Task: estimate the LDA result for orthorhombic La2NiSe4 in Fmmm.
Answer: largest on-site spin moment 0.194 Bohr magnetons

Task: estimate the HSE06 result for α-Sr2VO4 in I4/mmm.
Answer: largest on-site spin moment 1.035 Bohr magnetons

Q: What does TASK give for monoclinic Mg4NiO5 in C2/m (collinear up-up-down state)?
A: The largest on-site spin moment is 1.666 Bohr magnetons.

Q: What does r2SCAN give for orthorhombic SrV10O15 in Cmce (ε_[010] = +3%, uniaxial) (remark: doubtful)?
A: The largest on-site spin moment is 1.743 Bohr magnetons and the tension-positive uniaxial stress is 5.169 GPa.

Task: estimate the HSEsol result for monoclinic CoMnVS4 in Cm (collinear up-up-down state).
Answer: largest on-site spin moment 2.712 Bohr magnetons

Q: What does r2SCAN give for double perovskite LiLa2RuO6?
A: The largest on-site spin moment is 2.014 Bohr magnetons.
Experimentally, it has an ordered moment of 2.2 μB (powder, for Ru, neutron diffraction).

Q: What does HSE06+D3(BJ) give for SmSI in R-3m?
A: The largest on-site spin moment is 5.006 Bohr magnetons.

Q: What does r2SCAN give for tetragonal SrMnAs2 in I4/mmm (1.5 GPa)?
A: The largest on-site spin moment is 3.589 Bohr magnetons.

Q: What does HSE06 give for tetragonal Ti3Cr2C2N3 in I4mm (12 GPa)?
A: The largest on-site spin moment is 2.648 Bohr magnetons.

Task: estimate the r2SCAN result for tetragonal Hf2ZrMoO8 in P-42m.
Answer: largest on-site spin moment 1.671 Bohr magnetons

Q: What does PBEsol give for tetragonal SrMnSb2 in P4/nmm?
A: The largest on-site spin moment is 3.543 Bohr magnetons.
Measurements on SrMnSb2 (orthorhombic Pnma) find an ordered moment of 4 μB (single crystal, for Mn, 80 K, single-crystal neutron diffraction).

Q: What does optB88-vdW+U give for C8H12Cl4N4O2V2 in P-1 (at 2 GPa)?
A: The largest on-site spin moment is 1.014 Bohr magnetons.